DFT results

LDA run on C7H5Sb (Pc) (remark: doubtful: it includes the strain energy of another functional's geometry) finished: heat of formation = 0.40 eV per atom
PBEsol run on HfPdAuAl intermetallic (F-43m) finished: lowest zone-center optical phonon frequency (negative if imaginary) = 76.36 1/cm
rev-vdW-DF2 run on Au2N2C2SO (Pm) (remark: without LO-TO splitting) finished: top zone-centre optical mode = 2224 1/cm
HSE06 run on SrB2PtO6 (R-3), (0001)-plane biaxial strain: -3.6%, cell clamped out of plane finished: calculated E_gap = 4.36 eV
CAM-B3LYP run on CuGaO2 (copper gallium oxide) (Pna21), uniaxially strained by -2.4% along [001] finished: strong-absorption onset (α = 10 μm⁻¹) = 4.587 eV, reflectance at 589 nm = 9.520 %, refractive index at a wavelength of 589 nm = 1.892, optical extinction coefficient at a wavelength of 589 nm = 0.000, refractive index at a wavelength of 193 nm = 2.064, optical extinction coefficient at a wavelength of 193 nm = 0.438
r2SCAN run on TiZr2Ru4Ge2Si2 (Immm) finished: cell volume per atom = 15.7 Å3/atom
r2SCAN run on SnAl2GeP4 (Fmm2) finished: electronic density of states near the Fermi level (within about 0.2 eV) = 0.136 states/eV per atom
PBEsol run on CoNi2Pd3 (R32) finished: unit cell dimension a = 4.600 Å, c-axis lattice parameter = 12.54 Å, density ρ = 10.74 g/cm³, average nearest-neighbour interatomic distance = 2.590 Å
HISS run on Au6Cd intermetallic (R-3) finished: calculated E_gap = 0.00 eV
WC run on NaBaCdSb (P-43m) (remark: doubtful: it includes the strain energy of another functional's geometry) finished: ΔE vs. F-43m order = 118.2 meV per atom
HSE06 run on C3H6CrN2O6 (P21/m), biaxial ε_∥ = -1.5%, (001) plane finished: calculated E_gap = 2.83 eV
r2SCAN run on Ni7Ag2 intermetallic (P-62m) (remark: without LO-TO splitting) finished: top zone-centre optical mode = 283 1/cm
PBEsol run on Ta2AlWN2 (tantalum aluminum tungsten nitride) (P21/m) finished: heat of formation = -0.76 eV per atom
HSEsol run on BeHgZn2Se4 (beryllium mercury zinc selenide) (R3m) finished: calculated E_gap = 1.21 eV
PBEsol run on Sr2PtGe (strontium platinum germanide) (R3m) (remark: without LO-TO splitting) finished: top zone-centre optical mode = 199 1/cm
PBEsol run on Cd6LaSc intermetallic (P4/mmm) finished: cell volume per atom = 22.2 Å3/atom
r2SCAN run on NbZrGe2O8 (P-42m) finished: electronic density of states near the Fermi level (within about 0.4 eV) = 0.143 states/eV per atom
HSE06 run on Ta3WTi2C6 (tantalum tungsten titanium carbide) (P-3m1) finished: calculated E_gap = 0.00 eV
HSE06 run on Sc2AsSb (P4/mmm), P2/m order with 67% unlike pairs (remark: doubtful: it includes the strain energy of another functional's geometry) finished: ΔE vs. R-3m order = 48.63 meV per atom
r2SCAN+rVV10 run on AgPtAu6 intermetallic (I4/mmm), biaxial ε_∥ = +2.25%, (110) plane (remark: doubtful) finished: electronic density of states near the Fermi level (within about 0.2 eV) = 0.289 states/eV per atom
SCAN run on purple plague (AuAl2) (Fm-3m), +1% biaxial strain in the (111) plane finished: cell volume per atom = 17.9 Å3/atom; vs expt.: unstrained AuAl2 (Fm-3m): volume 18.00 Å³/atom (diffraction)
BEEF-vdW run on TiCu2Al5 intermetallic (I4/mmm) finished: heat of formation = -0.28 eV per atom
WC run on Ba4Pt intermetallic (Pm-3m) finished: electronic density of states near the Fermi level (within about 0.2 eV) = 0.787 states/eV per atom
GW (G0W0 from r2SCAN) run on Zn3P2O8 (P-1) finished: calculated E_g (direct) = 6.317 eV
r2SCAN+rVV10 run on Sc3Cu4 (I4/mmm), +1.6% biaxial strain in the (001) plane finished: net spin moment = 0.15 μB per atom
r2SCAN run on Pt8Cu intermetallic (I4/mmm), lattice parameters set to Rh8Cu values finished: elastic stiffness c33 = 525.8 GPa, elastic stiffness c44 = 160.4 GPa, isotropic Poisson ratio (VRH) = 0.367, longitudinal acoustic velocity (polycrystalline average) = 5.148 km/s, polycrystalline shear wave velocity = 2.357 km/s, θ_D from the mean sound velocity = 331.6 K
MACE-MPA-0 (machine-learned potential) run on RbBi2 intermetallic (Fd-3m) finished: bulk modulus B_0 = 29 GPa
PBEsol run on Fe4PtNi intermetallic (Cmmm), biaxial ε_∥ = +0.8%, (001) plane finished: net spin moment = 1.85 μB per atom
HSE06 run on Ga2SiO5 (Cmcm) finished: calculated E_gap = 5.08 eV
r2SCAN+D3(BJ) run on C10H4Cl5NO2S (P-1) finished: lowest zone-center optical phonon frequency (negative if imaginary) = 30.63 1/cm
PBEsol run on TiNbPt14 intermetallic (P-1) finished: cell volume per atom = 15.1 Å3/atom
MACE-MPA-0 (machine-learned potential) run on CeMnNiGe2 (I-4m2) finished: bulk modulus B_0 = 85 GPa